Crystal; Space group; Theory; Remark; Result; experimental value
tetragonal AlSr₂SbO₆; I4/mmm; DFT-r2SCAN; -; "density 5.92 g/cm³; energy above competing phases 16 meV/atom; cohesive energy 5.45 eV/atom"; -
alpha-VO(SO4); P4/n; r2SCAN+U+rVV10; -; "density 3.52 g/cm³; energy above competing phases 11 meV/atom"; density 3.36 g/cm³ (α, powder, X-ray density)
tetragonal Mg₅SiSb₂; I4̄m2; r2SCAN+rVV10; -; magnetic moment 0.00 μB/atom; -
orthorhombic Pt₂PdNiO₆; Cmmm; r2SCAN+U; -; volume 11.1 Å³/atom; -
BaPb2I6; R-3; DFT-HSE06; -; calculated least direct gap 3.74 eV; -
Fe3Sn; Pm-3m; DFT-PBE; -; magnetic moment 1.74 μB/atom; Fe3Sn (P63/mmc): saturation moment per atom 1.7 μB (single crystal, 2 K, SQUID magnetometry)
monoclinic NaB₂F₇; C2; DFT-r2SCAN; -; "density 2.22 g/cm³; energy above competing phases -1 meV/atom; cohesive energy 5.07 eV/atom"; -
orthorhombic BeSm₂SrO₅; Pmc2₁; DFT-HSE06; -; formation energy -3.25 eV/atom; -
Ca9Si3Sb2; I-4m2; DFT-r2SCAN; -; formation energy -0.72 eV/atom; -
triclinic PBr₂Cl; P1̄; r2SCAN+rVV10; -; magnetic moment 0.00 μB/atom; -
tetragonal NbNa₂RbO₄; I4̄2m; DD-r2SCANH with spin-orbit coupling; -; excess of the least direct gap over the band gap by DD-r2SCANH 0.12 eV; -
LaRu2As2; I4/mmm; DFT-PBE; metallic, and in good metals electrons carry most of the heat; "electronic thermal conductivity by Wiedemann Franz at 300 K (r2SCAN) 8.60 W/(m K); Debye mean of the sound speeds 2.68 km/s; highest sound speed in any direction 5.50 km/s; lowest sound speed in any direction 1.95 km/s; acoustic impedance of a polycrystal 38.2 MRayl; least lattice thermal conductivity at 300 K by Cahill's model 0.68 W/(m K)"; -
rhombohedral PtMgO₃; R3̄; r2SCAN+rVV10; -; magnetic moment 0.00 μB/atom; -
PON; P41; DFT-r2SCAN; -; "density 2.75 g/cm³; energy above competing phases 15 meV/atom; cohesive energy 4.94 eV/atom"; -
tetragonal TlPd₂Hf₂; P4/mbm; DFT-r2SCAN; -; magnetic moment 0.00 μB/atom; -
Y2Ni2Hg; Cmmm; DFT-r2SCAN; -; bulk modulus 87 GPa; -